First-principles data

Calculations on RbLaSn2O6 in P4/mmm, tetragonal ((100) in-plane biaxial strain of +1.5%, no out-of-plane cell relaxation) with HSE06@PBE yield a calculated smallest direct gap of 3.101 eV. Calculations on GaAl3N4 in P3m1, trigonal (ε_biax = +1.5% in the (0001) plane) with revPBE+D3(BJ) yield a calculated smallest direct gap of 3.301 eV. In experiments on Al0.75Ga0.25N (alloy, wurtzite, P63mc), the band gap is 5.25 eV (film, 300 K, deep-UV photoluminescence).